Relaxed structures from a DFT study of interstitial Cr in WSe2 (P63/mmc)

They can include metastable forms and reference structures, such as a clean host or a free molecule. Learned potentials proposed many of the starting structures, and made any amorphous part.

A periodic cell (CrSe36W18, charge +1, atomic moments summing to 4.1 μB), relaxed in r2SCAN+rVV10:
55
Lattice="9.9001 0 0 4.95 8.5737 0 0 0 13.1509" pbc="T T T"
Cr 3.296 1.907 0.438
Se 1.537 0.89 1.742
Se 5.062 0.895 1.74
Se 8.25 0.959 1.73
Se 6.61 3.818 1.721
Se 9.897 3.816 1.718
Se 3.304 3.94 1.741
Se 4.954 6.667 1.729
Se 8.252 6.666 1.717
Se 11.549 6.669 1.723
W 3.295 1.901 3.352
W 6.619 1.924 3.404
W 9.872 1.923 3.404
W 4.977 4.769 3.403
W 8.252 4.764 3.384
W 11.52 4.772 3.399
W 6.601 7.587 3.403
W 9.894 7.59 3.399
W 13.194 7.616 3.388
Se 1.663 0.96 5.027
Se 4.938 0.96 5.026
Se 3.3 3.798 5.025
Se 8.249 0.948 5.062
Se 6.617 3.821 5.065
Se 9.893 3.818 5.065
Se 4.946 6.67 5.062
Se 8.253 6.661 5.064
Se 11.553 6.67 5.062
Se 3.3 1.904 8.102
Se 6.621 1.914 8.1
Se 9.876 1.91 8.1
Se 4.97 4.775 8.1
Se 8.251 4.763 8.136
Se 11.529 4.775 8.098
Se 6.593 7.596 8.099
Se 9.902 7.596 8.098
Se 13.197 7.618 8.132
W 1.606 0.927 9.73
W 5.003 0.924 9.731
W 3.302 3.871 9.732
W 8.252 0.963 9.783
W 6.597 3.809 9.783
W 9.914 3.806 9.782
W 4.96 6.665 9.783
W 8.253 6.684 9.781
W 11.543 6.664 9.782
Se 3.299 1.903 11.242
Se 6.592 1.897 11.44
Se 9.905 1.894 11.44
Se 4.941 4.758 11.441
Se 8.251 4.762 11.442
Se 11.555 4.76 11.442
Se 6.595 7.628 11.44
Se 9.901 7.625 11.442
Se 13.196 7.617 11.443

A periodic cell (CrSe76W38, charge +2, atomic moments summing to 3.5 μB), relaxed in r2SCAN+rVV10:
115
Lattice="-11.5501 -8.5737 0 -13.2001 5.7158 0 -6.6001 0 -13.1509" pbc="T T T"
Se -16.475 -7.583 -11.471
Se -24.75 -4.754 -11.51
Se -21.456 -4.75 -11.507
Se -18.144 -4.756 -11.504
Se -14.832 -4.748 -11.509
Se -26.382 -1.895 -11.509
Se -23.096 -1.903 -11.518
Se -19.794 -1.911 -11.517
Se -16.489 -1.91 -11.516
Se -13.19 -1.893 -11.514
Se -9.9 -1.893 -11.511
Se -21.451 0.945 -11.524
Se -18.138 0.942 -11.524
Se -24.74 0.961 -11.515
Se -14.85 0.959 -11.516
Se -11.561 0.966 -11.507
Se -8.278 0.995 -11.465
Se -19.797 3.826 -11.485
Se -16.491 3.819 -11.511
W -13.188 -3.798 -9.85
W -21.446 -0.952 -9.857
W -18.142 -0.955 -9.858
W -24.736 -0.946 -9.85
W -14.846 -0.948 -9.853
W -23.088 1.914 -9.855
W -19.795 1.883 -9.86
W -16.503 1.91 -9.854
W -18.147 -6.643 -9.817
W -14.813 -6.644 -9.834
W -26.398 -3.8 -9.845
W -23.099 -3.8 -9.847
W -19.798 -3.809 -9.844
W -16.49 -3.809 -9.845
W -11.545 -0.941 -9.845
W -8.265 -0.945 -9.828
W -13.207 1.912 -9.847
W -9.931 1.931 -9.826
W -18.127 4.769 -9.83
Se -16.478 -7.606 -8.174
Se -11.535 -4.753 -8.189
Se -21.456 -4.744 -8.172
Se -18.143 -4.744 -8.169
Se -14.829 -4.745 -8.176
Se -26.377 -1.896 -8.176
Se -23.09 -1.895 -8.185
Se -19.794 -1.898 -8.19
Se -16.493 -1.899 -8.188
Se -13.196 -1.894 -8.186
Se -9.901 -1.904 -8.177
Se -18.15 0.948 -8.192
Se -21.438 0.952 -8.191
Se -14.856 0.956 -8.188
Se -11.565 0.961 -8.172
Se -8.262 0.967 -8.17
Se -19.794 3.801 -8.192
Se -16.49 3.81 -8.178
Se -13.199 3.819 -8.184
Se -18.152 -6.677 -4.967
Se -14.86 -6.668 -4.973
Se -11.556 -6.659 -4.958
Se -23.089 -3.825 -4.981
Se -19.785 -3.818 -4.979
Se -16.494 -3.814 -4.962
Se -13.2 -3.806 -4.959
Se -9.912 -3.809 -4.959
Se -21.449 -0.954 -4.974
Se -18.155 -0.964 -4.965
Se -14.857 -0.959 -4.963
Se -11.557 -0.96 -4.96
Se -8.261 -0.963 -4.966
Se -4.973 -0.962 -4.975
Se -19.815 1.895 -4.961
Se -16.521 1.887 -4.975
Se -13.207 1.886 -4.981
Se -9.894 1.887 -4.979
Se -14.872 4.749 -4.976
W -13.223 -7.627 -3.321
W -21.419 -4.788 -3.325
W -18.144 -4.77 -3.304
W -14.847 -4.768 -3.297
W -8.262 -4.772 -3.296
W -11.555 -4.741 -3.29
W -23.086 -1.913 -3.323
W -19.805 -1.917 -3.306
W -16.504 -1.91 -3.298
W -13.208 -1.903 -3.293
W -9.904 -1.906 -3.293
W -6.614 -1.912 -3.3
W -18.162 0.94 -3.3
W -8.251 0.942 -3.304
W -4.952 0.943 -3.305
W -14.86 0.951 -3.306
W -11.552 0.952 -3.307
W -16.537 3.786 -3.317
W -13.203 3.785 -3.334
Se -11.553 -6.684 -1.665
Se -23.072 -3.852 -1.686
Se -14.876 4.725 -1.68
Se -14.859 -6.677 -1.64
Se -19.79 -3.824 -1.644
Se -16.5 -3.817 -1.635
Se -13.212 -3.8 -1.627
Se -9.899 -3.803 -1.627
Se -6.61 -3.819 -1.636
Se -21.45 -0.964 -1.64
Se -18.16 -0.965 -1.637
Se -8.255 -0.955 -1.633
Se -4.969 -0.963 -1.642
Se -14.862 -0.948 -1.634
Se -11.556 -0.947 -1.634
Se -16.518 1.89 -1.642
Se -13.206 1.898 -1.647
Se -9.895 1.893 -1.644
Se -6.6 1.896 -1.641
Cr -0.001 -0.001 0

A periodic cell (CrSe76W38, charge +1, atomic moments summing to 4.3 μB), relaxed in r2SCAN+rVV10:
115
Lattice="-11.5501 -8.5737 0 -13.2001 5.7158 0 -6.6001 0 -13.1509" pbc="T T T"
Se -16.468 -7.6 -11.463
Se -24.756 -4.756 -11.507
Se -21.457 -4.756 -11.503
Se -18.149 -4.764 -11.503
Se -14.839 -4.755 -11.504
Se -26.392 -1.897 -11.503
Se -23.1 -1.902 -11.512
Se -19.8 -1.91 -11.508
Se -16.498 -1.91 -11.512
Se -13.194 -1.897 -11.512
Se -9.897 -1.899 -11.502
Se -21.45 0.946 -11.503
Se -18.151 0.944 -11.505
Se -24.744 0.959 -11.507
Se -14.857 0.958 -11.512
Se -11.559 0.962 -11.505
Se -8.28 0.974 -11.463
Se -19.8 3.776 -11.464
Se -16.503 3.815 -11.502
W -14.85 -0.95 -9.851
W -18.149 -6.652 -9.818
W -14.82 -6.648 -9.82
W -26.403 -3.804 -9.84
W -23.104 -3.803 -9.843
W -19.801 -3.813 -9.841
W -16.496 -3.811 -9.842
W -13.195 -3.8 -9.845
W -21.453 -0.956 -9.844
W -18.146 -0.958 -9.846
W -8.261 -0.956 -9.818
W -24.744 -0.949 -9.843
W -11.549 -0.944 -9.843
W -23.095 1.909 -9.84
W -19.8 1.873 -9.821
W -16.505 1.906 -9.842
W -13.209 1.909 -9.846
W -9.93 1.925 -9.821
W -18.139 4.759 -9.817
Se -16.486 -7.611 -8.167
Se -18.147 -4.75 -8.17
Se -11.547 -4.756 -8.182
Se -21.458 -4.747 -8.169
Se -14.838 -4.744 -8.17
Se -26.383 -1.901 -8.169
Se -23.099 -1.902 -8.178
Se -19.798 -1.905 -8.182
Se -16.494 -1.904 -8.184
Se -13.2 -1.895 -8.184
Se -9.909 -1.905 -8.17
Se -21.457 0.94 -8.17
Se -18.142 0.938 -8.171
Se -14.854 0.952 -8.184
Se -11.568 0.958 -8.171
Se -8.262 0.963 -8.167
Se -19.8 3.798 -8.167
Se -16.492 3.807 -8.169
Se -13.202 3.814 -8.182
Se -18.148 -6.672 -4.969
Se -14.858 -6.665 -4.982
Se -11.55 -6.656 -4.984
Se -23.088 -3.821 -4.984
Se -19.782 -3.816 -4.98
Se -16.496 -3.81 -4.967
Se -13.209 -3.796 -4.98
Se -9.893 -3.799 -4.981
Se -21.442 -0.953 -4.981
Se -18.15 -0.963 -4.967
Se -14.856 -0.954 -4.967
Se -11.552 -0.953 -4.968
Se -8.251 -0.956 -4.973
Se -4.968 -0.957 -4.982
Se -19.803 1.898 -4.969
Se -16.512 1.886 -4.981
Se -13.203 1.892 -4.981
Se -9.892 1.889 -4.982
Se -14.864 4.753 -4.984
W -13.211 -7.617 -3.333
W -21.421 -4.783 -3.33
W -18.141 -4.767 -3.305
W -14.845 -4.764 -3.309
W -8.255 -4.767 -3.31
W -11.55 -4.731 -3.33
W -23.089 -1.902 -3.333
W -19.801 -1.914 -3.308
W -16.5 -1.908 -3.3
W -13.204 -1.9 -3.305
W -9.897 -1.902 -3.307
W -6.606 -1.909 -3.308
W -18.155 0.942 -3.306
W -8.247 0.945 -3.307
W -4.947 0.946 -3.311
W -14.854 0.953 -3.309
W -11.549 0.955 -3.31
W -16.531 3.79 -3.331
W -13.201 3.794 -3.333
Se -11.55 -6.635 -1.687
Se -23.07 -3.832 -1.687
Se -14.882 4.742 -1.688
Se -14.847 -6.673 -1.649
Se -19.791 -3.82 -1.646
Se -16.493 -3.816 -1.639
Se -13.2 -3.803 -1.646
Se -9.9 -3.804 -1.647
Se -6.607 -3.817 -1.644
Se -21.454 -0.959 -1.649
Se -18.156 -0.961 -1.639
Se -8.25 -0.956 -1.639
Se -4.958 -0.961 -1.648
Se -14.852 -0.948 -1.639
Se -11.55 -0.948 -1.643
Se -16.511 1.897 -1.647
Se -13.201 1.906 -1.648
Se -9.893 1.898 -1.648
Se -6.594 1.898 -1.644
Cr 0 -0.001 0.001

A periodic cell (CrSe36W18, charge +2, atomic moments summing to 3.3 μB), relaxed in r2SCAN+rVV10:
55
Lattice="9.9001 0 0 4.95 8.5737 0 0 0 13.1509" pbc="T T T"
Se 1.652 0.935 1.537
Se 4.946 0.933 1.539
Se 8.247 0.929 1.511
Se 3.296 3.787 1.539
Se 6.61 3.799 1.511
Se 9.891 3.799 1.511
Se 4.943 6.649 1.512
Se 8.251 6.639 1.508
Se 11.553 6.649 1.509
W 3.295 1.881 3.204
W 6.617 1.899 3.172
W 9.871 1.898 3.173
W 8.246 4.741 3.192
W 4.969 4.75 3.174
W 11.519 4.754 3.176
W 6.596 7.568 3.173
W 9.895 7.565 3.173
W 13.191 7.596 3.184
Se 1.557 0.881 4.808
Se 5.049 0.877 4.809
Se 8.249 0.937 4.844
Se 6.604 3.795 4.85
Se 3.299 3.899 4.814
Se 4.95 6.649 4.845
Se 9.895 3.795 4.853
Se 8.251 6.646 4.853
Se 11.551 6.65 4.854
Cr 3.308 1.878 6.125
Se 6.602 1.896 8.27
Se 9.905 1.893 8.271
Se 4.948 4.761 8.269
Se 8.256 4.761 8.269
Se 11.556 4.761 8.267
Se 6.597 7.622 8.27
Se 9.907 7.619 8.266
Se 13.201 7.616 8.268
Se 3.305 1.905 8.475
W 8.257 0.962 9.927
W 6.602 3.809 9.926
W 9.919 3.805 9.927
W 4.964 6.665 9.927
W 8.257 6.682 9.927
W 11.549 6.664 9.928
W 1.61 0.926 9.975
W 5.01 0.922 9.974
W 3.306 3.874 9.974
Se 3.305 1.904 11.601
Se 6.625 1.912 11.608
Se 9.882 1.909 11.608
Se 4.973 4.774 11.608
Se 8.256 4.763 11.571
Se 11.534 4.774 11.61
Se 6.598 7.597 11.608
Se 9.906 7.596 11.609
Se 13.202 7.617 11.578

A periodic cell (CrSe36W18, charge +1, atomic moments summing to 4.1 μB), relaxed in r2SCAN+rVV10:
55
Lattice="9.9001 0 0 4.95 8.5737 0 0 0 13.1509" pbc="T T T"
Se 1.631 0.956 1.486
Se 4.945 0.968 1.521
Se 8.221 0.967 1.522
Se 3.276 3.825 1.482
Se 6.582 3.806 1.522
Se 9.899 3.827 1.481
Se 4.935 6.678 1.485
Se 8.228 6.677 1.484
Se 11.535 6.669 1.484
W 3.255 1.93 3.144
W 9.901 1.931 3.144
W 4.902 4.779 3.147
W 8.26 4.776 3.143
W 9.883 7.594 3.144
W 13.177 7.597 3.148
W 6.579 1.908 3.195
W 11.534 4.771 3.163
W 6.577 7.622 3.159
Se 4.822 0.897 4.806
Se 8.346 0.901 4.809
Se 1.632 0.965 4.817
Se 3.279 3.823 4.83
Se 9.893 3.824 4.826
Se 6.588 3.947 4.805
Se 4.932 6.675 4.824
Se 8.237 6.673 4.818
Se 11.535 6.672 4.83
Cr 6.58 1.916 6.109
Se 3.287 1.88 8.259
Se 9.874 1.882 8.259
Se 4.936 4.745 8.257
Se 8.223 4.743 8.259
Se 11.532 4.747 8.257
Se 6.578 7.602 8.256
Se 9.876 7.613 8.259
Se 13.183 7.61 8.257
Se 6.581 1.887 8.457
W 1.634 0.948 9.916
W 3.296 3.791 9.917
W 9.878 3.794 9.916
W 4.924 6.649 9.917
W 8.242 6.65 9.916
W 11.535 6.669 9.917
W 4.887 0.912 9.969
W 8.284 0.909 9.967
W 6.583 3.856 9.968
Se 3.258 1.894 11.6
Se 6.582 1.888 11.597
Se 9.903 1.898 11.599
Se 11.533 4.747 11.562
Se 4.911 4.76 11.601
Se 8.251 4.76 11.599
Se 6.579 7.602 11.566
Se 9.875 7.581 11.599
Se 13.184 7.58 11.601

A periodic cell (CrSe36W18, charge +2, net moment 4 μB), relaxed in HSE06:
55
Lattice="9.9001 0 0 4.95 8.5737 0 0 0 13.1509" pbc="T T T"
Se 1.686 0.982 1.717
Se 4.946 0.955 1.672
Se 8.25 0.97 1.695
Se 3.297 3.811 1.669
Se 6.6 3.813 1.657
Se 9.9 3.817 1.674
Se 4.957 6.678 1.692
Se 8.253 6.671 1.674
Se 11.543 6.669 1.673
W 3.321 1.919 3.338
W 6.58 1.914 3.319
W 9.901 1.919 3.345
W 4.946 4.745 3.314
W 8.238 4.758 3.32
W 11.547 4.761 3.325
W 6.611 7.62 3.342
W 9.895 7.621 3.326
W 13.182 7.616 3.335
Se 1.662 0.963 4.985
Se 4.96 0.956 4.985
Se 8.24 0.96 4.974
Se 3.307 3.823 4.982
Se 6.591 3.811 4.974
Se 9.896 3.822 4.98
Se 4.949 6.662 4.97
Se 8.255 6.664 4.98
Se 11.546 6.668 4.98
Se 3.304 1.905 8.164
Se 6.595 1.909 8.164
Se 9.901 1.912 8.175
Se 4.953 4.752 8.164
Se 8.258 4.763 8.17
Se 11.542 4.751 8.162
Se 6.609 7.613 8.171
Se 9.89 7.617 8.16
Se 13.188 7.611 8.159
W 1.667 0.958 9.81
W 4.955 0.953 9.819
W 8.238 0.954 9.802
W 3.302 3.813 9.819
W 6.611 3.815 9.824
W 9.904 3.829 9.83
W 4.949 6.655 9.8
W 8.27 6.66 9.825
W 11.529 6.655 9.806
Se 6.599 7.604 11.449
Se 13.164 7.592 11.426
Se 3.306 1.905 11.471
Se 6.597 1.902 11.471
Se 9.892 1.895 11.452
Se 4.949 4.757 11.47
Se 8.249 4.76 11.487
Se 11.553 4.763 11.475
Se 9.903 7.618 11.472
Cr -0.001 -0.001 13.148

A periodic cell (CrSe36W18, charge +1, net moment 5 μB), relaxed in HSE06:
55
Lattice="9.9001 0 0 4.95 8.5737 0 0 0 13.1509" pbc="T T T"
Se 1.675 0.972 1.725
Se 4.952 0.964 1.7
Se 8.226 0.976 1.725
Se 3.306 3.815 1.699
Se 6.599 3.816 1.698
Se 9.902 3.818 1.694
Se 4.954 6.641 1.726
Se 8.253 6.674 1.694
Se 11.551 6.674 1.693
W 8.246 4.764 3.346
W 11.549 4.763 3.345
W 9.897 7.624 3.345
W 3.313 1.916 3.361
W 6.58 1.917 3.362
W 9.896 1.916 3.359
W 4.948 4.742 3.363
W 6.606 7.616 3.359
W 13.189 7.617 3.358
Se 1.655 0.96 5
Se 4.951 0.955 5.009
Se 8.248 0.96 5.001
Se 3.298 3.816 5.01
Se 6.608 3.819 5.012
Se 9.902 3.821 4.998
Se 4.951 6.668 5.001
Se 8.257 6.672 4.998
Se 11.548 6.672 4.997
Se 3.302 1.902 8.147
Se 6.593 1.902 8.146
Se 9.898 1.906 8.143
Se 4.947 4.753 8.146
Se 8.242 4.755 8.133
Se 11.551 4.758 8.135
Se 6.602 7.614 8.144
Se 9.898 7.618 8.136
Se 13.194 7.614 8.144
W 4.952 0.949 9.8
W 1.661 0.957 9.786
W 8.244 0.957 9.785
W 3.3 3.81 9.799
W 6.604 3.81 9.799
W 9.902 3.831 9.781
W 4.953 6.658 9.785
W 8.27 6.656 9.782
W 11.537 6.658 9.784
Se 9.896 1.932 11.418
Se 8.25 4.758 11.447
Se 11.543 4.759 11.445
Se 6.623 7.598 11.419
Se 9.897 7.61 11.445
Se 13.175 7.601 11.419
Se 3.299 1.9 11.451
Se 6.596 1.899 11.45
Se 4.947 4.755 11.45
Cr 0 0 13.149

A periodic cell (CrSe36W18, charge -1, net moment 3 μB), relaxed in HSE06 with forces of up to 0.12 eV/Å left:
55
Lattice="9.9001 0 0 4.95 8.5737 0 0 0 13.1509" pbc="T T T"
Cr 3.279 1.88 0.474
Se 1.498 0.874 1.722
Se 5.096 0.887 1.718
Se 8.251 0.958 1.73
Se 6.612 3.822 1.713
Se 9.893 3.819 1.706
Se 3.31 3.951 1.724
Se 4.953 6.667 1.726
Se 8.25 6.657 1.709
Se 11.543 6.665 1.732
W 3.317 1.904 3.3
W 6.629 1.942 3.391
W 9.851 1.948 3.394
W 4.99 4.775 3.389
W 8.254 4.76 3.374
W 11.506 4.764 3.386
W 6.604 7.565 3.39
W 9.88 7.586 3.385
W 13.195 7.612 3.377
Se 8.246 0.947 5.044
Se 1.676 0.971 4.983
Se 4.937 0.967 4.998
Se 3.302 3.787 4.993
Se 6.619 3.827 5.049
Se 4.95 6.671 5.041
Se 8.253 6.655 5.048
Se 11.544 6.668 5.029
Se 9.89 3.825 5.053
Se 3.296 1.91 8.135
Se 6.611 1.911 8.113
Se 9.882 1.904 8.115
Se 4.977 4.769 8.116
Se 11.527 4.775 8.118
Se 6.582 7.596 8.111
Se 9.91 7.599 8.117
Se 8.258 4.771 8.17
Se 13.197 7.62 8.157
W 1.599 0.909 9.748
W 5.005 0.921 9.751
W 8.246 0.975 9.796
W 6.597 3.796 9.795
W 9.927 3.788 9.795
W 3.311 3.887 9.753
W 4.967 6.656 9.796
W 8.249 6.715 9.793
W 11.54 6.66 9.793
Se 3.296 1.914 11.269
Se 8.257 4.771 11.43
Se 13.196 7.62 11.44
Se 6.581 1.898 11.457
Se 9.913 1.889 11.455
Se 4.953 4.753 11.454
Se 11.554 4.762 11.451
Se 6.588 7.63 11.457
Se 9.91 7.629 11.452

A periodic cell (CrSe36W18, net moment 4 μB), relaxed in HSE06:
55
Lattice="9.9001 0 0 4.95 8.5737 0 0 0 13.1509" pbc="T T T"
Se 1.665 0.973 1.721
Se 4.954 0.967 1.685
Se 8.235 0.975 1.725
Se 3.31 3.809 1.7
Se 6.593 3.814 1.695
Se 9.9 3.82 1.682
Se 4.953 6.637 1.716
Se 8.255 6.671 1.693
Se 11.544 6.673 1.691
W 8.25 4.754 3.344
W 11.543 4.757 3.342
W 9.896 7.644 3.342
W 3.322 1.907 3.361
W 6.575 1.916 3.361
W 9.898 1.937 3.359
W 4.949 4.753 3.364
W 6.598 7.614 3.355
W 13.192 7.607 3.355
Se 1.651 0.959 5.001
Se 4.956 0.958 5.018
Se 8.254 0.957 4.999
Se 3.303 3.812 5.008
Se 6.605 3.817 5.013
Se 9.904 3.828 5.006
Se 4.954 6.671 5.007
Se 8.26 6.669 4.994
Se 11.543 6.671 4.995
Se 6.589 1.904 8.149
Se 9.897 1.903 8.136
Se 4.947 4.746 8.138
Se 8.245 4.757 8.133
Se 11.545 4.761 8.135
Se 6.596 7.616 8.145
Se 9.894 7.616 8.126
Se 13.198 7.615 8.144
Se 3.307 1.904 8.15
W 4.955 0.929 9.802
W 1.657 0.965 9.789
W 8.252 0.962 9.789
W 3.307 3.819 9.802
W 6.599 3.819 9.8
W 9.901 3.82 9.78
W 4.953 6.636 9.785
W 8.274 6.66 9.784
W 11.526 6.665 9.783
Se 9.898 1.935 11.429
Se 8.256 4.76 11.448
Se 11.539 4.765 11.445
Se 6.614 7.6 11.421
Se 13.183 7.601 11.421
Se 3.305 1.901 11.452
Se 6.595 1.903 11.452
Se 4.95 4.753 11.463
Se 9.897 7.607 11.459
Cr 14.844 8.571 13.149

A periodic cell (CrSe36W18, net moment 2 μB), relaxed in HSE06 with forces of up to 0.12 eV/Å left:
55
Lattice="9.9001 0 0 4.95 8.5737 0 0 0 13.1509" pbc="T T T"
Cr 3.237 1.909 0.5
Se 1.506 0.862 1.704
Se 5.061 0.914 1.705
Se 8.242 0.958 1.72
Se 6.614 3.82 1.695
Se 9.901 3.814 1.696
Se 3.331 3.951 1.702
Se 4.952 6.659 1.715
Se 8.255 6.663 1.696
Se 11.546 6.667 1.714
W 3.275 1.898 3.303
W 6.625 1.949 3.379
W 9.864 1.926 3.374
W 5.003 4.772 3.384
W 8.254 4.762 3.357
W 11.526 4.758 3.367
W 6.602 7.573 3.374
W 9.883 7.597 3.367
W 13.193 7.611 3.363
Se 8.246 0.949 5.024
Se 1.66 0.955 4.989
Se 4.935 0.971 4.981
Se 3.311 3.794 4.985
Se 6.628 3.824 5.043
Se 9.899 3.82 5.027
Se 4.95 6.672 5.03
Se 8.263 6.66 5.028
Se 11.543 6.664 5.011
Se 6.616 1.913 8.133
Se 9.881 1.908 8.131
Se 4.966 4.769 8.132
Se 11.535 4.774 8.136
Se 6.591 7.599 8.13
Se 9.904 7.601 8.136
Se 3.301 1.904 8.15
Se 8.256 4.765 8.174
Se 13.199 7.618 8.166
W 1.606 0.925 9.761
W 5.004 0.93 9.771
W 8.251 0.97 9.805
W 6.595 3.807 9.807
W 9.921 3.799 9.806
W 3.308 3.867 9.771
W 4.966 6.659 9.805
W 8.25 6.694 9.806
W 11.543 6.664 9.805
Se 3.301 1.901 11.299
Se 8.254 4.765 11.45
Se 6.593 1.901 11.461
Se 9.907 1.892 11.459
Se 4.946 4.756 11.462
Se 11.556 4.763 11.459
Se 6.593 7.631 11.46
Se 9.904 7.622 11.459
Se 13.199 7.618 11.451

A periodic cell (CrSe36W18, charge -2), relaxed in HSE06 with forces of up to 0.18 eV/Å left:
55
Lattice="9.9001 0 0 4.95 8.5737 0 0 0 13.1509" pbc="T T T"
Cr 3.262 1.905 0.578
Se 1.503 0.858 1.575
Se 5.032 0.929 1.604
Se 3.336 3.931 1.584
Se 8.238 0.964 1.697
Se 6.607 3.816 1.676
Se 9.898 3.808 1.663
Se 4.958 6.66 1.689
Se 8.251 6.663 1.668
Se 11.548 6.67 1.687
W 3.296 1.909 3.275
W 9.884 1.923 3.343
W 11.539 4.745 3.325
W 8.254 4.76 3.329
W 6.608 7.591 3.347
W 9.879 7.608 3.332
W 13.201 7.613 3.327
W 6.601 1.937 3.353
W 4.98 4.764 3.354
Se 1.678 0.971 4.953
Se 4.923 0.966 4.959
Se 8.255 0.951 4.985
Se 3.303 3.786 4.959
Se 6.622 3.823 5.006
Se 9.904 3.817 4.986
Se 4.955 6.676 4.995
Se 8.258 6.662 4.99
Se 11.546 6.662 4.971
Se 3.3 1.905 8.189
Se 6.612 1.914 8.167
Se 9.889 1.905 8.166
Se 4.966 4.764 8.172
Se 8.256 4.764 8.204
Se 11.536 4.765 8.171
Se 6.595 7.609 8.166
Se 9.903 7.604 8.166
Se 13.196 7.619 8.192
W 1.626 0.94 9.809
W 4.981 0.932 9.803
W 8.253 0.966 9.835
W 3.299 3.845 9.813
W 6.601 3.805 9.836
W 9.92 3.795 9.839
W 4.965 6.666 9.833
W 8.252 6.697 9.836
W 11.539 6.662 9.83
Se 3.295 1.906 11.476
Se 6.584 1.896 11.488
Se 9.915 1.89 11.495
Se 4.943 4.757 11.485
Se 8.256 4.766 11.48
Se 11.56 4.756 11.493
Se 6.595 7.637 11.493
Se 9.901 7.635 11.491
Se 13.197 7.617 11.479

A periodic cell (CrSe36W18, charge -2, net moment 2 μB), relaxed in HSE06 with forces of up to 0.15 eV/Å left:
55
Lattice="9.9001 0 0 4.95 8.5737 0 0 0 13.1509" pbc="T T T"
Cr 3.278 1.894 0.453
Se 1.507 0.87 1.723
Se 5.08 0.891 1.72
Se 8.244 0.962 1.737
Se 6.613 3.824 1.695
Se 9.896 3.817 1.703
Se 3.317 3.956 1.712
Se 4.953 6.663 1.728
Se 8.252 6.656 1.703
Se 11.542 6.662 1.729
W 3.297 1.919 3.303
W 9.856 1.946 3.393
W 6.63 1.971 3.394
W 5.008 4.771 3.392
W 8.251 4.761 3.373
W 11.509 4.766 3.384
W 6.609 7.554 3.39
W 9.878 7.563 3.387
W 13.188 7.606 3.375
Se 8.244 0.949 5.038
Se 1.673 0.963 4.985
Se 4.934 0.965 4.986
Se 3.307 3.796 4.995
Se 9.891 3.822 5.05
Se 4.947 6.671 5.04
Se 11.546 6.664 5.029
Se 6.624 3.83 5.067
Se 8.252 6.651 5.053
Se 6.614 1.923 8.126
Se 9.885 1.897 8.116
Se 4.976 4.774 8.122
Se 11.504 4.78 8.094
Se 6.589 7.612 8.118
Se 9.899 7.562 8.084
Se 3.337 1.923 8.168
Se 8.256 4.765 8.168
Se 13.189 7.615 8.167
W 5.046 0.826 9.755
W 1.607 0.929 9.753
W 8.249 0.981 9.795
W 6.598 3.819 9.797
W 9.929 3.789 9.796
W 3.263 3.952 9.756
W 11.498 6.641 9.794
W 4.974 6.659 9.794
W 8.255 6.707 9.795
Se 3.345 1.927 11.243
Se 6.589 1.908 11.448
Se 8.256 4.766 11.436
Se 13.189 7.616 11.432
Se 9.911 1.884 11.454
Se 4.951 4.764 11.453
Se 11.529 4.768 11.478
Se 6.592 7.643 11.452
Se 9.895 7.592 11.489

A periodic cell (CrSe36W18, charge -4), relaxed in HSE06:
55
Lattice="9.9001 0 0 4.95 8.5737 0 0 0 13.1509" pbc="T T T"
Cr 3.284 1.906 0.561
Se 1.553 0.9 1.562
Se 5.026 0.925 1.582
Se 3.316 3.889 1.587
Se 8.246 0.986 1.725
Se 6.607 3.815 1.658
Se 9.91 3.806 1.667
Se 4.972 6.652 1.718
Se 8.252 6.678 1.672
Se 11.537 6.658 1.713
W 3.298 1.907 3.296
W 8.25 4.76 3.335
W 13.19 7.609 3.33
W 9.903 1.949 3.368
W 6.578 1.967 3.361
W 4.989 4.721 3.36
W 11.52 4.736 3.36
W 6.633 7.6 3.367
W 9.864 7.6 3.362
Se 8.24 0.949 4.983
Se 1.679 0.97 4.978
Se 4.923 0.965 4.977
Se 3.3 3.784 4.981
Se 6.625 3.826 5.026
Se 9.886 3.819 5.014
Se 4.945 6.666 4.984
Se 8.249 6.655 5.01
Se 11.554 6.669 4.985
Se 6.609 1.917 8.148
Se 9.885 1.898 8.138
Se 11.532 4.769 8.149
Se 6.58 7.61 8.137
Se 9.909 7.6 8.144
Se 3.301 1.903 8.181
Se 4.972 4.76 8.156
Se 8.265 4.771 8.21
Se 13.196 7.62 8.188
W 1.61 0.926 9.788
W 4.991 0.915 9.788
W 8.249 0.982 9.823
W 6.595 3.796 9.826
W 9.945 3.767 9.827
W 3.293 3.861 9.792
W 4.973 6.659 9.821
W 8.241 6.738 9.822
W 11.529 6.656 9.816
Se 3.298 1.904 11.481
Se 6.572 1.9 11.487
Se 9.922 1.879 11.501
Se 4.94 4.745 11.481
Se 8.265 4.777 11.451
Se 11.565 4.753 11.491
Se 9.903 7.638 11.49
Se 13.195 7.62 11.465
Se 6.587 7.652 11.497

A periodic cell (CrSe36W18, charge -4), relaxed in HSE06 with forces of up to 0.11 eV/Å left:
55
Lattice="9.9001 0 0 4.95 8.5737 0 0 0 13.1509" pbc="T T T"
Cr 3.281 1.837 0.439
Se 8.254 6.659 1.649
Se 3.312 3.919 1.72
Se 6.622 3.871 1.654
Se 9.891 3.858 1.652
Se 11.546 6.646 1.707
Se 4.961 6.652 1.694
Se 1.495 0.876 1.778
Se 5.097 0.882 1.769
Se 8.236 0.937 1.762
W 3.297 1.915 3.305
W 6.634 2.078 3.382
W 9.828 2.068 3.382
W 5.012 4.79 3.374
W 8.266 4.802 3.36
W 11.495 4.766 3.372
W 6.634 7.476 3.38
W 9.859 7.489 3.377
W 13.203 7.511 3.362
Se 1.629 0.947 4.943
Se 4.967 0.944 4.944
Se 8.231 0.919 4.982
Se 3.309 3.789 4.974
Se 11.555 6.649 5.026
Se 4.948 6.654 5.044
Se 6.63 3.881 5.08
Se 9.883 3.87 5.079
Se 8.254 6.649 5.083
Se 6.63 1.937 8.111
Se 9.836 1.934 8.077
Se 11.495 4.769 8.1
Se 9.919 7.552 8.105
Se 3.336 1.886 8.209
Se 4.965 4.763 8.155
Se 8.25 4.765 8.163
Se 6.618 7.629 8.163
Se 13.199 7.622 8.18
W 5.134 0.829 9.765
W 1.49 1.013 9.763
W 8.249 1.006 9.803
W 6.627 3.805 9.808
W 9.895 3.792 9.806
W 3.223 3.931 9.768
W 11.519 6.629 9.802
W 4.97 6.668 9.804
W 8.306 6.664 9.806
Se 3.342 1.881 11.221
Se 4.941 4.756 11.441
Se 13.199 7.622 11.434
Se 6.616 7.657 11.429
Se 6.607 1.92 11.481
Se 9.867 1.918 11.511
Se 8.251 4.766 11.46
Se 11.519 4.756 11.492
Se 9.921 7.58 11.488
